DFT results

Q: What does HSE03 give for the yttrium indium nitride YInN2 (P4/nmm)?
A: The calculated energy gap is 1.5 eV.

Task: estimate the DFT-PBE result for Cs2PbGeI6 (P4/mmm).
Answer: unit-cell parameter a 6.242 Å, unit-cell parameter c 12.40 Å, theoretical density 4.492 g/cm³, nearest-neighbor distance averaged over all atoms 3.307 Å, shortest Ge–neighbor distance in the first coordination shell 2.963 Å and distance from germanium to the furthest atom in its first coordination sphere 3.121 Å

Q: What does rev-vdW-DF2 give for InBN2 (P-62m)?
A: The calculated minimum direct band gap is 1.343 eV.

Q: What does PET-MAD-S 1.6 (machine-learned potential) give for the lithium iron phosphide LiFeP (P4/nmm) (-3% strain applied along the [001] axis)?
A: The ΔE vs. the undeformed cell is 4.033 meV/atom and the uniaxial stress σ (positive in tension) is -3.315 GPa.

Task: estimate the rev-vdW-DF2 result for FeCoSeTe (Pmm2) (under biaxial strain of -0.75% in the (001) plane).
Answer: average DOS within approximately ±0.2 eV of the Fermi level 0.575 states/eV per atom, mean magnitude of the group velocity on the Fermi surface 3.114 10⁵ m/s, ΔE vs. the undeformed cell 1.173 meV/atom and direction-averaged in-plane stress σ_ip (positive for tension) -1.078 GPa

Q: What does DFT (r2SCAN) give for the cadmium mercury zinc sulfide CdHgZn2S4 (P3m1) (P3m1 atomic arrangement with 30% mixed pairs)?
A: The effective mass of electrons is 0.15 m_e.

Q: What does DFT (LDA) give for an isolated sheet of InGaSSe (remark: doubtful)?
A: The valence band maximum below the vacuum level is 5.9 eV.

When ZrN (Fm-3m) is measured, the Poisson's ratio is 0.26 and the Debye temperature is 515 K (B1, calorimetric, computed per mole of metal atoms, not per mole of all atoms, low-temperature specific heat).
Q: What does DFT-PBEsol give for B1 ZrN?
A: The Poisson's ratio (Voigt–Reuss–Hill average) is 0.250, the polycrystalline longitudinal sound velocity is 8.104 km/s, the polycrystalline shear wave velocity is 4.679 km/s and the θ_D from the mean sound velocity is 679.1 K.

Q: What does CHGNet 0.3.0 (machine-learned potential) give for the indium gallium nitride In3GaN4 (P3m1) (under biaxial strain of +1% in the (0001) plane)?
A: The ΔE vs. the undeformed cell is 1.446 meV/atom and the direction-averaged in-plane stress σ_ip (positive for tension) is 1.580 GPa.

Task: estimate the EAM (force field) result for WMo intermetallic (Cmmm) (under biaxial strain of +1.6% in the (100) plane).
Answer: average volume per atom 16 Å³ per atom

Q: What does PET-OMat-S (machine-learned potential) give for the rubidium copper manganese nitride RbCuMnN2 (P-4m2) (4.5 GPa)?
A: The average volume per atom is 16 Å³ per atom.

Q: What does DFT-PBEsol give for 6H-SiC (under biaxial strain of +3% in the (0001) plane)?
A: The perpendicular strain ε_⊥ along the (0001) normal is -0.590 %.

Task: estimate the DFT-PBEsol result for Ti3AlN4 (P3m1).
Answer: stiffness matrix element C33 258.0 GPa, stiffness matrix element C44 60.01 GPa, Poisson's ratio (Voigt–Reuss–Hill average) 0.369, polycrystalline longitudinal sound velocity 8.312 km/s, polycrystalline shear wave velocity 3.791 km/s and θ_D from the mean sound velocity 563.0 K

Task: estimate the DFT-PBE result for TaMo intermetallic (Cmmm).
Answer: lowest Γ-point phonon frequency excluding acoustic modes (imaginary reported as negative) 167.3 cm-1

Task: estimate the DFT (r2SCAN) result for an isolated sheet of molybdenum sulfide MoS3 (remark: doubtful: the cells may differ in a second way, such as a distortion that only some of them made, so their differences needn't come from the stated change).
Answer: electron affinity 5.5 eV

Q: What does DFT (LDA) give for the aluminum gallium arsenide Al2Ga3As5 (R3m)?
A: The average volume per atom is 22 Å³ per atom.